DFT-r2SCAN predicts that Sn6GeSi5 (P3m1) (-1.5% isotropic strain within the (11-20) plane) has a cell volume per atom of 26.8 A^3/atom. DFT-r2SCAN gives Au2Li2SeS (C2/m) (+0.5% isotropic strain within the (010) plane) a cell volume per atom of 23.6 A^3/atom. PET-MAD-S 1.6+D3(BJ) (machine-learned potential) predicts that C20Br14N4 (P-1) (at p = 3 GPa) has a cell volume per atom of 16.5 A^3/atom. DFT-PBEsol gives Zn3Cu4 (Immm) (at p = 5 GPa) a cell volume per atom of 11.8 A^3/atom. DFT-PBEsol gives GaIn2AlP3Sb (Pm) (+0.8% isotropic strain within the (001) plane) a cell volume per atom of 25.1 A^3/atom. DFT-PBEsol predicts that V3MoN2 (P3m1) has a cell volume per atom of 10.8 A^3/atom. PET-OMAD-S (machine-learned potential) gives Ti3Sb4 (I4/mmm) a cell volume per atom of 20.2 A^3/atom. rev-vdW-DF2 gives Ti4GeSe10 (P-3m1) a cell volume per atom of 21.7 A^3/atom. DFT-r2SCAN predicts that GaInP2 (P3m1) has a cell volume per atom of 22.9 A^3/atom. vdW-DF-cx predicts that MgSrSi (Pnma) has a cell volume per atom of 25.3 A^3/atom. SevenNet-l3i5 (machine-learned potential) gives Mo2TiHfO10 (P-1) (uniaxial [001] strain of +0.8%) a cell volume per atom of 16.6 A^3/atom. DFT-r2SCAN predicts that SrVF6 (R-3m) has a cell volume per atom of 12.7 A^3/atom. r²SCAN+SOC gives YSiGe (P-6m2) (P-6m2-ordered, unlike-pair fraction 33%) a cell volume per atom of 20.4 A^3/atom. DFT-r2SCAN predicts that PbSnPd6In4 (C2/m) has a cell volume per atom of 18.2 A^3/atom. DFT-PBEsol gives CrZr4S4 (I4/m) a cell volume per atom of 18.5 A^3/atom. PET-OMAD-S (machine-learned potential) predicts that In5AlP5Bi (P3m1) has a cell volume per atom of 26.2 A^3/atom. DFT-PBEsol gives beta-Mg2SiO4 (+1.2% isotropic strain within the (001) plane) a cell volume per atom of 9.8 A^3/atom. When unstrained Mg2SiO4 (Imma) is measured, the volume is 9.63 Å³/atom (diffraction). DFT-PBEsol predicts that YSc2S3 (P-3m1) (-3% uniaxial strain along [11-20]) has a cell volume per atom of 18.0 A^3/atom. r²SCAN+D3(BJ) gives NbW3S3Se5 (P3m1) (at 1 GPa) a cell volume per atom of 19.4 A^3/atom. DFT-PBEsol gives Sc2GeSe (Pmmm) a cell volume per atom of 20.0 A^3/atom. SevenNet-l3i5 (machine-learned potential) gives YGe3 (Cmcm) (-1% isotropic strain within the (100) plane) a cell volume per atom of 20.8 A^3/atom. DFT-HSE06 gives KCN5O2 (Cc) a cell volume per atom of 14.7 A^3/atom. SevenNet-0+D3(BJ) (machine-learned potential) predicts that SiO2 (P21/c) (-2% isotropic strain within the (001) plane) (remark: doubtful) has a cell volume per atom of 15.1 A^3/atom. Experiment gives unstrained SiO2 (P3121) a volume of 12.58 Å³/atom (diffraction). DFT-PBEsol predicts that AlMn2Si (I4/mmm) (alternating spin-up and spin-down (110) planes) has a cell volume per atom of 11.5 A^3/atom.